First-principles data

compound  space group  measured  functional  atomic volume [A^3/atom]
V3H4  Fd-3m  -  r²SCAN  8
LiMg$_{3}$Zn  Cmcm, #63  -  r²SCAN  19
Ba3Fe2Ge4O14  C2  -  r2SCAN+U  14
Zn4(P2S6)3  C2/m  volume = 22.62 Å³/atom (diffraction)  r2SCAN+rVV10  22
GeSi7  P-43m  -  HSE  20
MgCd$_{2}$ZnO$_{4}$  Imma, #74  -  r²SCAN  11
NaAl5Ti2O12  Pba2  NaAl5Ti2O12 (Pbam): volume = 10.28 Å³/atom (diffraction)  HSE  10
NdB  Cmcm, #63  -  rev-vdW-DF2  20
Hf3Ni2Si3  Cmcm  volume = 15.35 Å³/atom (diffraction)  r²SCAN  15
LiAsTeO$_{6}$  P$\bar{3}$1c, #163  -  r²SCAN  11
elpasolite Cs2NaScF6  Fm-3m  -  r²SCAN  17
Ba2PdIn3  Cm  -  r²SCAN  31
Ni$_{6}$AlGe  P4/mmm, #123  -  r²SCAN  11
Mn3AlC  Pm-3m  -  r²SCAN  12
Pd$_{2}$CuCd  P4/mmm, #123  -  r²SCAN  15
rhombohedral yttrium oxide fluoride  -  volume = 13.10 Å³/atom (diffraction)  r²SCAN  13